MnMoN2 (space group P-6m2), at 3 GPa
functional: HSEsol
computed band gap: 0.00 eV

Ti3N2O3 (space group Cmc21)
functional: DFT-PBEsol
hole mass (harmonic mean over directions): 1.391 m_e

GeBiSbSe4 (space group R3m)
functional: PET-OMat-S (machine-learned potential)
remark: doubtful: it relaxed to a cell whose proportions differ from the given one's by over 8%
elastic constant C44: 7.75 GPa
Poisson's ratio (Hill average): 0.369
longitudinal speed of sound in a polycrystal: 2.765 km/s
transverse speed of sound in a polycrystal: 1.258 km/s
elastic Debye temperature: 142.8 K

TaNbO5 (space group Pm), -1% uniaxial strain along [001]
functional: DFT-PBEsol
remark: doubtful
mean electron effective mass: 0.60 electron masses

Lu3Cr2Ge3 (space group Cmcm)
functional: DFT-PBE
volume: 19.6 Å³ per atom

marcasite-type ruthenium diphosphide
functional: DFT-PBE
bulk modulus: 189 GPa

LaOH (space group Fddd)
functional: optB88-vdW
hole mass (harmonic mean over directions): 1.139 m_e

Au4Ag5Sn3 (space group P3m1), +1.2% biaxial strain in the (0001) plane
functional: DFT-PBEsol
lattice constant a: 4.770 Å
lattice constant c: 11.44 Å
density: 12.40 g/cm³
mean distance to the nearest neighbour: 2.839 Å
shortest distance from Au to its first shell of neighbours: 2.791 Å
longest distance from Au to its first shell of neighbours: 3.427 Å

WSnS4 (space group P3m1)
functional: r²SCAN+rVV10
density of states within about 0.2 eV of the Fermi level: 0.218 states/eV per atom

antifluorite dimagnesium plumbide, +1.5% biaxial strain in the (001) plane, other dimensions held
functional: DFT-PBE
remark: doubtful: the k-mesh, or the interpolation on it, may be too coarse
density of states within about 0.2 eV of the Fermi level: 0.129 states/eV per atom

Ge2SSe (space group P4/mmm)
functional: DFT-PBE
remark: without LO-TO splitting
highest zone-center phonon frequency: 122 cm⁻¹

PbSiP2 (space group R3m)
functional: GW (G0W0@PBE)
computed smallest direct gap: 1.720 eV

Ge3Si5 (space group P3m1), +1.8% shear strain between [1-100] and [11-20]
functional: DFT-PBE
mean distance to the nearest neighbour: 2.400 Å
shortest distance from Ge to its first shell of neighbours: 2.411 Å
longest distance from Ge to its first shell of neighbours: 2.446 Å

W3Mo2N5 (space group P-6m2), +1.6% uniaxial strain along [11-20]
functional: DFT-PBEsol
volume: 10.1 Å³ per atom

B3PAsSb (space group P3m1)
functional: DFT-PBE
density: 4.908 g/cm³
mean distance to the nearest neighbour: 2.057 Å
lattice constant a: 3.458 Å
lattice constant c: 8.497 Å
mean distance from the B site to its 4 nearest neighbours: 2.122 Å

Al2AsSb (space group P-4m2)
functional: WC
computed smallest direct gap: 1.029 eV

In4BAs2Sb3 (space group Cm)
functional: PBE+D3(BJ)
volume: 28.8 Å³ per atom

InScO3 (space group P3m1)
functional: SevenNet-0 (machine-learned potential)
remark: without LO-TO splitting
highest zone-center phonon frequency: 552 cm⁻¹

Cs2Al2Br3Cl3 (space group Fmm2), on the lattice of Cs2Tl2Br3Cl3
functional: HSE06@PBE
remark: doubtful: a control may not isolate what it is meant to, or may not be quite as described
computed smallest direct gap: 3.155 eV

A15 V3Ga (space group Pm-3n)
functional: WC
density of states within about 0.2 eV of the Fermi level: 1.824 states/eV per atom

CoAg3 (space group P-6m2), +1% biaxial strain in the (0001) plane
functional: DFT-PBE
density of states within about 0.2 eV of the Fermi level: 0.729 states/eV per atom
mean Fermi velocity: 4.452 10⁵ m/s
spin polarisation near the Fermi level: -58.19 %
largest spin moment on one atom: 1.865 μB
mean in-plane stress, positive in tension: 1.787 GPa

WMoS3Se, 2D form, -0.8% uniaxial strain in its plane, at right angles to a shortest lattice vector
functional: DFT (LDA)
mean electron effective mass: 0.41 electron masses

Al3PAsSb (space group P3m1)
functional: DFT-PBEsol
bulk modulus: 68 GPa

ε-indium(II) selenide
functional: PBEsol+D3(BJ)
shear modulus (Hill average): 18.26 GPa
Young's modulus (Hill average): 46.81 GPa
energy relative to the R3m structure: 0.37 meV/atom
Poisson's ratio (Hill average): 0.282

Mn6IrFeN2 (space group Fm-3m)
functional: PBE+rVV10L
net magnetic moment: 0.51 μB per atom

SiC (carborundum) (space group Pmma)
functional: BLYP
volume: 11.3 Å³ per atom
experiment: SiC (R3m): volume 10.33 Å³/atom (diffraction)

rocksalt silver monofluoride (space group Fm-3m), -1.2% uniaxial strain along [001]
functional: PET-MAD-S 1.6 (machine-learned potential)
volume: 14.9 Å³ per atom
experiment: unstrained AgF (Fm-3m): volume 14.89 Å³/atom (diffraction)

GaAlN2 (space group P3m1)
functional: DFT-PBE
hole mass (harmonic mean over directions): 0.651 m_e

HfO2 (hafnium dioxide) (space group P42/nmc), at 4 GPa
functional: DFT-PBE
remark: without LO-TO splitting
highest zone-center phonon frequency: 671 cm⁻¹
experiment: HfO2 (monoclinic, P21/c) at ambient pressure: highest zone-centre phonon 774 cm⁻¹ (highest Raman-active mode, Raman spectroscopy)

PrCuMnBi2 (space group P4/nmm)
functional: DFT-PBE
lattice constant a: 4.645 Å
lattice constant c: 11.44 Å

Pb3Si5 (space group Pmm2)
functional: DFT-PBE
formation energy: 0.37 eV per atom

Ta2CuNiAl8 (space group P4/mmm)
functional: DFT-PBEsol
density of states within about 0.4 eV of the Fermi level: 0.490 states/eV per atom